{"compound": "MoPd", "space_group": "Pmma", "system": "+4.5% biaxial strain in the (100) plane", "method": "PET-OMAD-S (machine-learned potential)", "volume [Å³/atom]": 15.5}
{"compound": "tetragonal CS2", "space_group": "P4_2/mnm, no. 136", "method": "vdW-DF-cx", "volume [Å³/atom]": 27.4}
{"compound": "KAlSe2", "space_group": "I4/mcm", "method": "PBEsol+D3(BJ)", "volume [Å³/atom]": 24.0}
{"compound": "trigonal CdMg5Se6", "space_group": "P3m1, no. 156", "method": "HSEsol", "volume [Å³/atom]": 26.1}
{"compound": "monoclinic FeNbO4", "space_group": "P2/c, no. 13", "method": "MACE-MPA-0 (machine-learned potential)", "volume [Å³/atom]": 11.4, "experiment": "volume 10.82 Å³/atom (diffraction)"}
{"compound": "PbTe", "space_group": "P63/mmc", "method": "r2SCAN meta-GGA", "volume [Å³/atom]": 35.5, "experiment": "PbTe (Fm-3m): volume 33.61 Å³/atom (298 K, diffraction)"}
{"compound": "trigonal Al3As2B3N4", "space_group": "P3m1, no. 156", "system": "-0.5% biaxial strain in the (0001) plane", "method": "r²SCAN+rVV10", "volume [Å³/atom]": 11.2}
{"compound": "orthorhombic AlTa5", "space_group": "Cmmm, no. 65", "system": "+1.5% uniaxial strain along [010]", "method": "EAM (force field)", "remark": "doubtful: it relaxed to a cell whose proportions differ from the given one's by over 8%", "volume [Å³/atom]": 18.2}
{"compound": "LN-type O3SnZn", "method": "vdW-DF", "volume [Å³/atom]": 12.2}
{"compound": "monoclinic C8H7NO2", "space_group": "P2_1, no. 4", "method": "PET-MAD-S 1.6+D3(BJ) (machine-learned potential)", "volume [Å³/atom]": 9.5, "experiment": "volume 9.86 Å³/atom (110 K, diffraction)"}
{"compound": "monoclinic Cl2HgO2Pb2", "space_group": "C2/m, no. 12", "method": "r²SCAN+rVV10", "volume [Å³/atom]": 21.6}
{"compound": "hexagonal Bi2Hf6Sn", "space_group": "P-62m, no. 189", "system": "P-62m order with 42% unlike pairs", "method": "r2SCAN meta-GGA", "volume [Å³/atom]": 22.8}
{"compound": "cubic Ga7Pd3", "space_group": "Im-3m, no. 229", "method": "DFT (PBEsol)", "volume [Å³/atom]": 16.7}
{"compound": "chalcopyrite CuInS2", "space_group": "I-42d", "system": "at 6 GPa", "method": "CHGNet 0.3.0+D3(BJ) (machine-learned potential)", "volume [Å³/atom]": 19.6, "experiment": "CuInS2 (I-42d) at ambient pressure: volume 21.22 Å³/atom (diffraction)"}
{"compound": "tetragonal CrFe3Ta4", "space_group": "P4/mmm, no. 123", "method": "DFT (PBEsol)", "volume [Å³/atom]": 13.9}
{"compound": "orthorhombic BaCuO2", "space_group": "Cmmm, no. 65", "system": "+0.8% uniaxial strain along [010]", "method": "r²SCAN+rVV10", "volume [Å³/atom]": 15.1}